Calculated properties

QSGW run on paraelectric SbSI in No. 62, r2SCAN+rVV10 optimized structure finished: computed least direct gap = 2.83 eV [measured: smallest direct gap = 1.88 eV (paraelectric, along c, 298 K, E parallel to c, absorption edge)]
RPBE run on barium ruthenium oxide (Ba4Ru3O10) in No. 64 finished: formation energy = -1.75 eV/atom
DD-r²SCANH with spin-orbit coupling run on CsNbB2O6 in Pmn21, on the r2SCAN structure finished: computed least direct gap = 6.73 eV
HSE06 run on zirconium oxide (ZrO2) in No. 137 finished: lattice constant a = 3.589 Å, lattice constant c = 5.203 Å [measured: a = 3.599, c = 5.159 Å (powder X-ray diffraction)]
vdW-DF-cx run on KB3O5 in No. 14 finished: lattice constant a = 9.301 Å, lattice constant b = 6.675 Å, lattice constant c = 21.118 Å, cell angle β = 94.48 degrees
revPBE+D3 run on wolframite-type MgMoO4 (remark: of the electrons alone, at long wavelengths) finished: refractive index = 2.19, birefringence = 0.281 [measured: MgMoO4 (C2/m): refractive index = 1.82 (powder, at 589 nm, least principal value, grain immersion in white light)]
LDA run on orthorhombic LaGaO3 in Pnma finished: elastic constant C33 = 336 GPa, elastic constant C44 = 101 GPa, elastic constant C66 = 91.4 GPa
optB88-vdW run on rhombohedral S finished: lattice constant a = 10.728 Å, lattice constant c = 4.232 Å [measured: a = 10.818, c = 4.28 Å (rhombohedral S6, hexagonal axes)]
r²SCAN0 run on Cs2HgCl4 in Pnma (remark: from a calculation that gave no moduli) finished: elastic constant C11 = 32.4 GPa, elastic constant C12 = 7.6 GPa, elastic constant C13 = 6.6 GPa, elastic constant C33 = 11.6 GPa, elastic constant C44 = -0.5 GPa, elastic constant C66 = 2.0 GPa
r²SCANh run on cubic Laves phase NbCr2 finished: spin moment of Nb = 0.01 μB, spin moment of Cr = 0.11 μB
rev-vdW-DF2 run on CdI2-type MgI2 finished: volume = 34.3 Å³/atom [measured: volume = 34.18 Å³/atom (150 K, diffraction)]
AM05 run on rock-salt EuSe finished: volume = 26.8 Å³/atom [measured: volume = 29.66 Å³/atom (diffraction)]
RPBE run on filled skutterudite LaRu4P12 finished: formation energy = -0.65 eV/atom
BLYP run on chalcopyrite AgInTe2 finished: lattice constant a = 6.732 Å, lattice constant c = 13.305 Å [measured: a = 6.406 Å (chalcopyrite)]
PBEsol run on chalcopyrite ZnGeP2 in I-42d (remark: without LO-TO splitting) finished: highest zone-center phonon = 386 cm-1 [measured: highest zone-centre phonon = 399 cm⁻¹ (optical phonon spectroscopy)]
PBE0 run on lutetium silicide (Lu5Si3) in No. 193 finished: lattice constant a = 8.226 Å, lattice constant c = 6.168 Å [measured: a = 8.21, c = 6.14 Å (Mn5Si3 type)]
QSGW run on orthorhombic BaBr2 in No. 62, r2SCAN+rVV10 optimized structure finished: computed least direct gap = 7.67 eV
HSE06 run on L12 YPt3 in Pm-3m finished: lattice constant a = 4.087 Å [measured: a = 4.069 Å (X-ray diffraction)]
PBE0 run on rubidium copper vanadium sulfide (RbCu2VS4) in No. 40, geometry optimized with r2SCAN finished: computed least direct gap = 2.95 eV [measured: band gap = 1.45 eV (optical measurement)]
PBE run on BaGa2Si2O8 in C2/c (remark: of the electrons alone, at long wavelengths) finished: refractive index = 1.69, birefringence = 0.0138
revPBE+D3 run on scheelite CaWO4 finished: volume = 13.2 Å³/atom [measured: volume = 13.03 Å³/atom (diffraction)]
vdW-DF2 run on Cr3Si-type Nb3Al finished: spin moment of Nb = 0.00 μB
r²SCAN0 run on bismuth copper sulfide (BiCu3S3) in No. 19 finished: volume = 19.6 Å³/atom [measured: volume = 19.26 Å³/atom (diffraction)]
vdW-DF-cx run on rock-salt AgF in Fm-3m finished: lattice constant a = 4.913 Å [measured: a = 4.922 Å (rock salt, single crystal, 100 K, single-crystal X-ray diffraction)]
HLE17 run on sillenite Bi12GeO20, geometry optimized with r2SCAN finished: computed least direct gap = 3.60 eV
r²SCAN+D3 run on RbSn2Br5 in I4/mcm finished: volume = 32.3 Å³/atom
HSEsol run on D-type Er2S3 (remark: 4f levels left out) finished: computed band gap = 2.13 eV [measured: band gap = 2.58 eV (monoclinic, single crystal)]
optB86b-vdW run on Nb2AlC MAX phase finished: longitudinal speed of sound = 7.24 km/s, transverse speed of sound = 4.27 km/s, Debye temperature = 576 K [measured: longitudinal speed of sound = 7165 m/s (211 MAX phase), transverse speed of sound = 4306 m/s (211 MAX phase), Debye temperature = 540 K (polycrystal, calorimetric, low-temperature heat capacity)]
LAK run on MgAl2O4 spinel, geometry optimized with r2SCAN finished: computed least direct gap = 6.45 eV
PBE run on Ni2In-type MnPtGa finished: formation energy = -0.43 eV/atom
revPBE run on V4O7 in P-1 finished: formation energy = -2.19 eV/atom [measured: formation enthalpy = -635 kcal/mol, or -2.5 eV/atom (298 K)]
HSEsol run on rock-salt TmTe in No. 225, 4f electrons not frozen in the core finished: computed band gap = 0.58 eV [measured: band gap = 0.35 eV]